Calculated properties

With r²SCAN+D3(BJ), we obtain for As substituting for Te (site 2 of 4) in Hf4ZrSe6Te4 in P3m1 (1 in 12) an average DOS within approximately ±0.4 eV of the Fermi level of 0.178 states/eV per atom.
With r²SCAN+rVV10, we obtain for Si replacing As in AsFO in Cc, No. 9 (on 1 of 12 sublattice sites) a total spin moment m_s of the cell of 1 μ_B.
Calculations on SrInSn4 in Immm with DFT (PBEsol) yield a cell parameter a of 4.598 angstrom, a lattice parameter b of 7.020 angstrom, a lattice parameter c of 10.50 angstrom, a D_calc of 6.638 g/cm^3, an average nearest-neighbor distance ⟨d_NN⟩ of 3.104 angstrom and a shortest interatomic distance of 2.970 angstrom.
With HSE06 hybrid DFT, we obtain for Br6CaLi2Mg in R3, No. 146 an average volume per atom of 26.2 Å^3/atom.
Calculations on Sb replacing Se (site 2 of 4) in Cd3Mg3S2Se4 in Cm, No. 8 (on 1 of 12 sublattice sites) with DFT (PBEsol) yield a total spin moment m_s of the cell of 1 μ_B and a largest local magnetic moment (spin contribution) of 0.284 μ_B.
With r2SCAN meta-GGA, we obtain for Hf3OZn in Cmcm, No. 63 a heat of formation of -1.23 eV per atom.
With SevenNet-0 (machine-learned potential), we obtain for the (100) surface of NiIn3 in P42/mnm (6.8 Å film) a surface energy per unit area of 0.61 J m⁻².
Calculations on a neutral Si vacancy (site 1 of 2) in BaSr2Mn2Si4O14 in C2 (46-atom cell, from the pure elements) with N12 (remark: doubtful: it includes the strain energy of another functional's geometry) yield a defect formation energy of 8.56 eV.
Calculations on Zn substituting for Ga in Cr6GaGe in Pm-3 (1 in 4) with HSE06 hybrid DFT (remark: doubtful: it includes the strain energy of another functional's geometry) yield a substitution energy E_sub of 1.03 eV.
Calculations on a (001)-oriented surface of padmaite (BiPdSe) (9.6-Å-thick slab) with PET-OMat-S (machine-learned potential) yield a surface energy per unit area of 0.38 J m⁻².
Calculations on AlTa5W4 in P4/mmm, No. 123 with PET-OMat-S (machine-learned potential) (remark: without LO-TO splitting) yield a top zone-centre optical mode of 306 1/cm.
Calculations on the (010) surface of UReB4 in Cmmm (4.6 Å film) with LDA+SOC yield an average DOS within approximately ±0.2 eV of the Fermi level of 1.007 states/eV per atom.
With HSE06 hybrid DFT, we obtain for Se substituting for S (next to 2 Nb and 1 Ta) in a sheet of HfTaNb2S8 (1 in 24) an average DOS within approximately ±0.4 eV of the Fermi level of 0.290 states/eV per atom.
With DFT-LDA, we obtain for the AuBa3(11-20) surface in R-3m, No. 166 (6.9-Å-thick slab) a calculated band gap E_g of 0.00 eV.
Calculations on Hf replacing Lu in LuPt2Si2 in P4/nmm, No. 129 (on 1 of 8 sublattice sites) with r2SCAN meta-GGA yield a substitution energy E_sub of 1.30 eV.
Calculations on Gd replacing Cd in stannite CdCu2S4Sn (on 1 of 4 sublattice sites) with HISS (remark: doubtful) yield a total spin moment m_s of the cell of 7.5 μ_B and a largest local magnetic moment (spin contribution) of 7.063 μ_B.
Calculations on the CaPb(110) surface in P4/mmm, No. 123 (5.0-Å-thick slab) with DFT-LDA (remark: doubtful: it includes the strain energy of another functional's geometry) yield a surface energy per unit area of 0.59 J m⁻².
Calculations on a neutral Sc-on-Fe antisite in ScMnFe4 in F-43m (24-atom cell) with r²SCAN+rVV10 yield an average DOS within approximately ±0.4 eV of the Fermi level of 0.959 states/eV per atom, a spin polarization near the Fermi level of -55.78 %, a total spin moment m_s of the cell of 47.05 μ_B and a largest local magnetic moment (spin contribution) of 3.789 μ_B.
Calculations on the CdTe3Zn2(100) surface in Cmc21, No. 36 (13.1-Å-thick slab) with r2SCAN meta-GGA yield an electron affinity (EA) of 3.44 eV.
With vdW-DF-cx, we obtain for the (010) surface of Nb2Co3Ag in Ama2 (12.4 Å film) a work function of 3.69 eV.
With r2SCAN meta-GGA, we obtain for MgYAu2 in P63/mmc an average DOS within approximately ±0.4 eV of the Fermi level of 0.506 states/eV per atom.
With r²SCAN+D4, we obtain for famatinite-type In3GaAs4 in I-42m a calculated widest band gap in the vicinity of the Fermi level of 0.221 eV and a calculated gap between the highest occupied and lowest unoccupied levels of 0.221 eV. In experiments on In3GaAs4 (alloy, F-43m), the band gap is 0.57 eV (13 K, photoluminescence).
With r²SCAN+rVV10, we obtain for a neutral Y vacancy (site 1 of 2) in NaYO2 in C2/c (32-atom cell, from the pure elements) a defect formation energy of 13.92 eV.
With HSE06 hybrid DFT, we obtain for Au3BiInSn in R3, No. 146 an average DOS within approximately ±0.4 eV of the Fermi level of 0.362 states/eV per atom.
Calculations on Ti replacing In in Al4As6BIn in P3m1, No. 156 (on 1 of 4 sublattice sites) with r2SCAN meta-GGA yield a cell parameter a of 3.951 angstrom, a lattice parameter c of 19.63 angstrom, a mean dopant-site bond length (CN = 4) of 2.466 angstrom and an atomic volume change ΔΩ/Ω_0 of -0.933 %.
With DFT (PBEsol), we obtain for Au substituting for W in WO3 in P4/nmm (1 in 8) (remark: doubtful: two programs disagree under PBEsol) a substitution energy E_sub of 11.81 eV.
Calculations on a neutral Ga vacancy (site 2 of 2) in AlGa6InN8 in P-4m2, No. 115 (32 atoms per supercell) with r2SCAN meta-GGA yield a mean outward displacement of first-shell atoms from the defect site of 0.208 angstrom and a largest displacement of a host atom of 0.288 angstrom.
With DFT (PBEsol), we obtain for S substituting for Te (site 1 of 2) in Pb5HgTe6 in C2/m (1 in 24) a cell parameter a of 7.785 angstrom, a lattice parameter b of 13.49 angstrom, a lattice parameter c of 7.842 angstrom, a mean dopant-site bond length (CN = 6) of 3.087 angstrom and an atomic volume change ΔΩ/Ω_0 of -0.633 %.
Calculations on ScPdP in Pnma with r2SCAN meta-GGA yield a cell parameter a of 6.584 angstrom, a lattice parameter b of 3.827 angstrom and a lattice parameter c of 7.513 angstrom.
With HSE06+D3, we obtain for Pt3S4Se4V in Pm, No. 6 an average volume per atom of 19.6 Å^3/atom.
Calculations on Au replacing Zn in ordered Hf0.5Ti0.5Zn in Fm-3m, No. 225 (on 1 of 16 sublattice sites) with DFT (PBEsol) yield an average DOS within approximately ±0.4 eV of the Fermi level of 0.688 states/eV per atom.
With r²SCAN+SOC, we obtain for Ba2CuF2O2 in I4/mmm, No. 139 an average DOS within approximately ±0.4 eV of the Fermi level of 0.114 states/eV per atom.